Within DFT (PBE), Ca2NH in P-3m1 is found to have a calculated largest E_g near the Fermi energy of 1.732 eV and a calculated occupied-unoccupied gap of 1.732 eV.

SnSi5C6 in P3m1 was studied in DFT (PBEsol), where its calculated largest E_g near the Fermi energy equals 0.672 eV and its calculated occupied-unoccupied gap equals 0.672 eV.

spinel CdIn2O4 was studied in PBE+D3, where its calculated largest E_g near the Fermi energy equals 1.048 eV and its calculated occupied-unoccupied gap equals 1.048 eV.

Within DFT (PBEsol), 6H-PbI2 in P3m1 is found to have a calculated largest E_g near the Fermi energy of 2.109 eV and a calculated occupied-unoccupied gap of 2.109 eV. Measurements on PbI2 (hexagonal, P-3m1) find a band gap of 2.3 eV (300 K, direct).

Al_Be in quartz-type BeF2 in P3_121 (1 of 9 replaced) was studied in DFT (PBEsol), where its calculated largest E_g near the Fermi energy equals 5.144 eV and its calculated occupied-unoccupied gap equals 1.220 eV.

A neutral Mg vacancy in MgO in Fm-3m (32-atom cell) was studied in DFT (r2SCAN), where its calculated largest E_g near the Fermi energy equals 5.640 eV and its calculated occupied-unoccupied gap equals 0.000 eV. Experimentally, undoped MgO (magnesia, Fm-3m) has a band gap of 7.8 eV.

A 2D form of W2MoS4Se2 was studied in DFT (LDA), where its calculated largest E_g near the Fermi energy equals 1.758 eV and its calculated occupied-unoccupied gap equals 1.758 eV.

Within HSE06@PBE, PbF2 in Fm-3m is found to have a calculated largest E_g near the Fermi energy of 5.662 eV and a calculated occupied-unoccupied gap of 5.662 eV. As measured, it has a band gap of 5.84 eV (298 K, reflectance).